Simulation summary

compound  space group  system  method  result  measured
intermetallic FePd₂Be₃  P4/mmm  -  r²SCAN  formation enthalpy -0.37 eV per atom  -
LuCuOTe  P4/nmm  -  DD-r2SCANH with spin-orbit coupling  DD-r²SCANH Eg(min. direct) − Eg(fundamental) 0.59 eV  -
magnesium manganese carbide (MgMn₃C₄)  P4̄3m  -  r²SCAN  maximum local moment m_max 2.21 μ_B; saturation magnetization 0.81 T; magnitude of the spin polarisation P at the Fermi energy 27 %; E(lowest non-FM order) − E(FM) 123 meV per magnetic atom  -
ordered Ga₀.₂₅Al₀.₇₅N  Pmn2₁  -  HSE06  formation enthalpy -1.27 eV per atom  -
intermetallic Rh₃Sn  I4/mmm  -  r²SCAN  B0 222 GPa  -
lithium cadmium iodide (LiCdI₃)  P3̄m1  -  r²SCAN  electronic part of the relative permittivity at the r²SCAN level 4.29  -
strontium nickel hydride (Sr₂NiH₄)  P2₁3  -  r²SCAN  formation enthalpy -0.52 eV per atom  -
rubidium nickel oxide (Rb₂NiO₃)  C2/c  -  r2SCAN+U  maximum local moment m_max 1.22 μ_B; saturation magnetization 0.00 T; E(lowest non-FM order) − E(FM) -37 meV per magnetic atom  -
sodium tetrafluoroaluminate (NaAlF₄)  P4/mbm  -  r²SCAN  mass per unit volume 2.86 g/cm^3; cohesive energy (E_coh) 4.88 eV per atom  -
yttrium protactinium tungsten nitride (YPaW₂N₆)  Imm2  -  r²SCAN  B0 268 GPa  -
Mg(BF₄)I  P4₂/mbc  -  HSE06  calculated band gap 5.42 eV  -
thallium copper selenide (TlCuSe)  P4/nmm  -  vdW-DF3-opt2  formation enthalpy -0.23 eV per atom  formation enthalpy -81.37 kJ/mol (298 K, EMF of cells with a Cu+ solid electrolyte)
olivine-type lithium lutetium silicate  -  -  HSE06  formation enthalpy -3.11 eV per atom  -
manganese aluminum carbide (MnAlC₂)  P6₃/mmc  no spin  r²SCAN  formation enthalpy 0.32 eV per atom  -
iron(II,III) oxide (Fe₃O₄)  Imma  -  r2SCAN+U+rVV10  mass per unit volume 5.15 g/cm^3; signed distance to the hull of all other phases (positive above) -19 meV/atom  Fe3O4 (spinel, Fd-3m): density 5.24 g/cm³ (293 K)
intermetallic LiIrSn₄  I422  -  PBE  average volume per atom 20.8 Å³ per atom  LiIrSn4 (I4/mcm): volume 20.35 Å³/atom (diffraction)
Cs2Sr8S9  R-3m  -  r²SCAN  formation enthalpy -2.22 eV per atom  -
ErCrTeO₆  P3̄1c  -  r2SCAN+U  average volume per atom 12.0 Å³ per atom  -
iron vanadium molybdenum oxide (FeVMoO₇)  P2/m  -  PBE  mass per unit volume 1.57 g/cm^3; signed distance to the hull of all other phases (positive above) 67 meV/atom; cohesive energy (E_coh) 5.71 eV per atom  -
LuCo4P3  P4/mmm  -  r²SCAN  average volume per atom 12.3 Å³ per atom  -
copper beryllium selenide (Cu₂Be₃Se₄)  C2  -  r²SCAN  magnetic moment 0.00 μB per atom  -
thallium silver hafnium selenide (Tl₂Ag₂HfSe₄)  P4₂/mcm  -  r2SCAN+rVV10  formation enthalpy -0.68 eV per atom  -
perovskite calcium ferrate(IV)  Pnma  transition: Curie  PBE force theorem, mean field  mean-field Curie temperature from the magnetic force theorem 698 K  -
Cs4SnF6  Cm  -  r2SCAN+rVV10  average volume per atom 24.1 Å³ per atom  -